{"formula": "NbMoO₅", "sg": "Amm2, orthorhombic", "case": "(010) plane strained biaxially by +2%, remaining dimensions unchanged", "xc": "PBEsol", "remark": "doubtful", "highest spin moment of any atom [Bohr magnetons]": 0.455, "total energy per atom referenced to zero strain [meV per atom]": 14.57}
{"formula": "MnFe₃", "sg": "C2/m, monoclinic", "xc": "PET-OMat-S (machine-learned potential)", "formation energy [eV/atom]": 0.07}
{"formula": "SnSi2O6", "sg": "C222", "case": "+4.5% biaxial strain in the (001) plane", "xc": "PET-OMat-S (machine-learned potential)", "total energy per atom referenced to zero strain [meV per atom]": 18.12, "average in-plane normal stress (+ tensile, − compressive) [GPa]": 3.892}
{"formula": "Mn₃VTaO₉", "sg": "P2₁, monoclinic", "xc": "PBE+U", "highest spin moment of any atom [Bohr magnetons]": 4.420}
{"formula": "Na3Cu5O4", "sg": "Cm", "case": "-2.4% biaxial strain in the (001) plane", "xc": "PBEsol", "total energy per atom referenced to zero strain [meV per atom]": 4.113}
{"formula": "MoTe₄Br", "case": "two-dimensional structure, uniaxial strain of +2% in the sheet plane, transverse to the shortest primitive vector", "xc": "PBE", "IP [eV]": 4.94}
{"formula": "maslovite (PtBiTe)", "case": "+1% (001) biaxial strain", "xc": "SevenNet-0 (machine-learned potential)", "cell volume per atom [Å³/atom]": 25.9}
{"formula": "cubic BiGaO₃", "xc": "PBE", "remark": "doubtful: it includes the strain energy of another functional's geometry", "formation energy [eV/atom]": -1.27}
{"formula": "dinickel germanide (Ni₂Ge)", "sg": "P6₃/mmc, hexagonal", "xc": "r2SCAN", "density of states within about 0.2 eV of the Fermi energy [states/eV per atom]": 0.573}
{"formula": "PtAuSn₈", "sg": "C222, orthorhombic", "case": "+2.4% (010) biaxial strain", "xc": "PET-OMAD-S (machine-learned potential)", "cell volume per atom [Å³/atom]": 24.7}
{"formula": "YAl2Si2", "sg": "P-3m1", "case": "at 4 GPa", "xc": "PBE", "cell volume per atom [Å³/atom]": 19.2, "experiment": "YAl2Si2 (P-3m1) at ambient pressure: volume 20.06 Å³/atom (diffraction)"}
{"formula": "CdHg3Zn2O6", "sg": "P3m1", "case": "at 12 GPa", "xc": "r2SCAN", "a-axis length [Å]": 3.232, "cell length c [Å]": 18.23, "volumetric mass density [g/cc]": 9.469, "mean nearest-neighbour distance [Å]": 2.004, "minimum distance from Hg to its nearest neighbors [Å]": 2.096, "longest center-to-vertex distance in the Hg coordination polyhedron [Å]": 2.238}
{"formula": "VSn2S6", "sg": "P-3m1", "xc": "PBE", "remark": "doubtful: it includes the strain energy of another functional's geometry", "formation energy [eV/atom]": -0.45}
{"formula": "β-disilver telluride", "xc": "PBEsol", "cell volume per atom [Å³/atom]": 21.8, "experiment": "volume 22.58 Å³/atom (295 K, diffraction)"}
{"formula": "TiMoGe₂Si₂", "sg": "C2, monoclinic", "xc": "PET-OMAD-S (machine-learned potential)", "remark": "without LO-TO splitting", "highest phonon wavenumber at q = 0 (without LO–TO splitting) [cm^-1]": 386}
{"formula": "GeSi3O8", "sg": "C2", "case": "+1% biaxial strain in the (001) plane", "xc": "PBEsol", "effective mass of electrons [m0]": 0.61}
{"formula": "GeSi₂N₄", "sg": "P2₁/m, monoclinic", "case": "-2.4% (001) biaxial strain", "xc": "PBE+D3", "computed energy gap [eV]": 3.74}
{"formula": "Zn4As2S", "sg": "P3m1", "xc": "HSE06", "computed energy gap [eV]": 0.00}
{"formula": "WNb₂", "sg": "P-3m1, trigonal", "xc": "PBE", "a-axis length [Å]": 4.601, "cell length c [Å]": 2.832, "volumetric mass density [g/cc]": 11.82, "mean nearest-neighbour distance [Å]": 2.819, "minimum distance from Nb to its nearest neighbors [Å]": 2.818, "longest center-to-vertex distance in the Nb coordination polyhedron [Å]": 2.832}
{"formula": "HfSnS₃Se", "sg": "P3m1, trigonal", "xc": "PBE+D3(BJ)", "computed energy gap [eV]": 0.45}
{"formula": "B₃Al₂Sb₅", "sg": "R3m, rhombohedral", "case": "under 1.5 GPa", "xc": "PBE", "a-axis length [Å]": 3.942, "cell length c [Å]": 49.95, "volumetric mass density [g/cc]": 5.151, "mean nearest-neighbour distance [Å]": 2.360, "B-site bond length averaged over the 4 nearest neighbours [Å]": 2.359}
{"formula": "Y₂Ga₃Al₂N₇", "sg": "R3m, rhombohedral", "xc": "PBEsol", "cell volume per atom [Å³/atom]": 10.5}
{"formula": "ordered Ga₀.₅Al₀.₅N", "sg": "P3m1, trigonal", "xc": "PBEsol", "energy relative to the Cm ordering with 50% unlike pairs [meV per atom]": 2.459}
{"formula": "ε-iron monosilicide", "case": "-1% (111) biaxial strain", "xc": "PBE", "cell volume per atom [Å³/atom]": 10.8}
{"formula": "In2GaAl2N5", "sg": "Cm", "xc": "PBE", "volumetric mass density [g/cc]": 5.487, "mean nearest-neighbour distance [Å]": 1.969, "a-axis length [Å]": 17.18, "lattice parameter b [Å]": 3.294, "cell length c [Å]": 4.706, "β angle of the conventional unit cell [°]": 105.9}
{"formula": "KCuNbN₂", "sg": "P-4m2, tetragonal", "case": "-0.8% (100) biaxial strain", "xc": "PBEsol", "density of states within about 0.2 eV of the Fermi energy [states/eV per atom]": 0.522, "total energy per atom referenced to zero strain [meV per atom]": 0.865, "average in-plane normal stress (+ tensile, − compressive) [GPa]": -0.847}
{"formula": "Ge₃C", "sg": "P-4m2, tetragonal", "xc": "PBE", "remark": "without LO-TO splitting", "highest phonon wavenumber at q = 0 (without LO–TO splitting) [cm^-1]": 529}
{"formula": "YSc₂Al₃N₆", "sg": "C2, monoclinic", "xc": "LDA", "effective mass of electrons [m0]": 0.34}
{"formula": "hafnium(IV) telluride (HfTe₂)", "sg": "P-3m1, trigonal", "case": "+2.4% strain applied along the [0001] axis", "xc": "LDA", "density of states within about 0.2 eV of the Fermi energy [states/eV per atom]": 0.316, "avg. Fermi velocity vF [10⁵ m/s]": 5.537, "total energy per atom referenced to zero strain [meV per atom]": 2.359, "uniaxial stress σ (positive in tension) [GPa]": 1.020}
{"formula": "SnGe₂SeTe₂", "sg": "Imm2, orthorhombic", "case": "+3.6% (001) biaxial strain", "xc": "PBE", "remark": "doubtful", "total energy per atom referenced to zero strain [meV per atom]": 18.99}
{"formula": "CoNiSi₄", "sg": "C2/m, monoclinic", "case": "-1.5% (001) biaxial strain", "xc": "PBEsol", "cell volume per atom [Å³/atom]": 12.5}
{"formula": "InAlO₃", "sg": "P6₃/mmc, hexagonal", "case": "keeping the InGaO₃ lattice", "xc": "MACE-MPA-0 (machine-learned potential)", "Hill-averaged shear modulus GH [GPa]": 78.25, "Hill-averaged Young's modulus [GPa]": 196.2, "elastic constant C11 [GPa]": 220.2, "elastic constant C12 [GPa]": 92.60, "elastic constant C13 [GPa]": 86.03, "elastic constant C33 [GPa]": 224.7}